{"compound": "ordered In0.6Ga0.4Sb", "space_group": "R3m, rhombohedral", "method": "LDA", "volume [Å³/atom]": 31.4}
{"compound": "O3-NiO2", "method": "r²SCAN0", "calculated band gap [eV]": 3.45}
{"compound": "stannite CuZn2GaS4", "system": "+1% [001] uniaxial strain", "method": "PBE+rVV10L", "mean electron mass [m_e]": 0.16}
{"compound": "ferroelectric orthorhombic HfO2", "method": "r²SCAN+rVV10", "calculated smallest direct gap [eV]": 5.165, "experimental value": "HfO2 (phase not stated): smallest direct gap 5.9 eV"}
{"compound": "Sr2NCl", "space_group": "R-3m, rhombohedral", "system": "-1% (0001) biaxial strain", "method": "PBEsol", "lattice constant a [Å]": 3.815, "lattice constant c [Å]": 21.09, "density [g/cm³]": 4.212, "mean distance to the nearest neighbour [Å]": 2.709, "shortest distance from Cl to its first shell of neighbours [Å]": 3.090, "longest distance from Cl to its first shell of neighbours [Å]": 3.090, "experimental value": "unstrained Sr2NCl (R-3m): a = 3.889, c = 20.898 Å (diffraction)"}
{"compound": "Ni2Cu5", "space_group": "C2/m, monoclinic", "system": "-3% (001) biaxial strain", "method": "PBE", "lattice constant a [Å]": 7.768, "lattice constant b [Å]": 3.501, "lattice constant c [Å]": 5.908, "density [g/cm³]": 9.105, "mean distance to the nearest neighbour [Å]": 2.468, "shortest distance from Ni to its first shell of neighbours [Å]": 2.463}
{"compound": "PbBiO3", "space_group": "Pm-3m, cubic", "method": "PBEsol", "bulk modulus [GPa]": 125}
{"compound": "InGaP2", "space_group": "P-4m2", "system": "on the lattice of InGaAs2", "method": "B3LYP", "calculated band gap [eV]": 1.00, "experimental value": "unstrained InGaP2 (alloy, F-43m): band gap 1.9 eV (295 K)"}
{"compound": "rutile-type MnF2", "system": "+2.4% (001) biaxial strain", "method": "MACE-MPA-0 (machine-learned potential)", "remark": "not the ground state", "volume [Å³/atom]": 14.4, "experimental value": "unstrained MnF2 (P42/mnm): volume 13.10 Å³/atom (diffraction)"}
{"compound": "KLaSn2O6", "space_group": "P4/mmm, tetragonal", "system": "+2.4% (001) biaxial strain, out-of-plane dimension fixed", "method": "revPBE", "calculated band gap [eV]": 1.05}
{"compound": "ordered ZnSe0.4Te0.6", "space_group": "R3m, rhombohedral", "system": "-2% (10-10) biaxial strain", "method": "Stillinger-Weber (force field)", "energy relative to the unstrained cell [meV/atom]": 7.757, "mean in-plane stress, positive in tension [GPa]": -2.485}
{"compound": "In2Si2O7", "space_group": "Fd-3m, cubic", "system": "at a pressure of 6 GPa", "method": "PBEsol", "lattice constant a [Å]": 9.382, "density [g/cm³]": 6.399, "mean distance to the nearest neighbour [Å]": 1.855, "experimental value": "In2Si2O7 (C2/m) at ambient pressure: density 5112 kg/m³; In2Si2O7 (Fd-3m) at ambient pressure: a = 9.413 Å (powder, X-ray diffraction)"}
{"compound": "ZrRu3C", "space_group": "Pm-3m, cubic", "system": "applied [001]–[110] shear of +4.5%", "method": "optB88-vdW", "density of states within about 0.2 eV of the Fermi level [states/eV per atom]": 0.330, "energy relative to the unstrained cell [meV/atom]": 11.55, "shear stress [GPa]": 5.948}
{"compound": "ordered Mg0.5Zn0.5O", "space_group": "P3m1, trigonal", "system": "-1% (0001) biaxial strain", "method": "rigid-ion Morse (force field)", "volume [Å³/atom]": 11.8}
{"compound": "Al2BP3", "space_group": "P3m1, trigonal", "method": "r2SCAN", "hole mass (harmonic mean over directions) [m_e]": 0.348}
{"compound": "AlWN2", "space_group": "P-6m2, hexagonal", "method": "PBEsol", "volume [Å³/atom]": 9.5}
{"compound": "Pb4MgSe3Te2", "space_group": "R3m, rhombohedral", "method": "PBE", "bulk modulus [GPa]": 45}
{"compound": "TlAuP2", "space_group": "R3m, rhombohedral", "method": "PBEsol", "density [g/cm³]": 8.150, "mean distance to the nearest neighbour [Å]": 2.436, "lattice constant a [Å]": 4.041, "lattice constant c [Å]": 20.03, "mean distance from the Au site to its 4 nearest neighbours [Å]": 2.402}
{"compound": "BaAl2", "space_group": "P4/nmm", "method": "PET-OMAD-S (machine-learned potential)", "elastic constant C44 [GPa]": 21.74}
{"compound": "B1 CaS", "method": "r2SCAN", "lattice constant a [Å]": 5.704, "density [g/cm³]": 2.582, "mean distance to the nearest neighbour [Å]": 2.852, "shortest distance from S to its first shell of neighbours [Å]": 2.852, "longest distance from S to its first shell of neighbours [Å]": 2.852, "experimental value": "a = 5.689 Å (rock salt, 298 K, X-ray diffraction), density 2.59 g/cm³ (oldhamite, cubic)"}
{"compound": "Ge2Si", "space_group": "Imm2, orthorhombic", "system": "at a pressure of 2 GPa", "method": "PBEsol", "calculated smallest direct gap [eV]": 0.938}
{"compound": "ScTaCl8", "space_group": "P2, monoclinic", "method": "PBE+D3(BJ)", "mean distance from the Sc site to its 4 nearest neighbours [Å]": 2.417}
{"compound": "AsTe", "space_group": "Fm-3m, cubic", "system": "+0.5% (001) biaxial strain", "method": "PBEsol", "lowest optical phonon at the zone centre (negative if imaginary) [cm⁻¹]": 148.1}
{"compound": "PbTiO3", "space_group": "P4mm, tetragonal", "system": "+3.6% (001) biaxial strain, out-of-plane dimension fixed", "method": "LDA", "energy relative to the unstrained cell [meV/atom]": 33.59, "mean in-plane stress, positive in tension [GPa]": 11.70}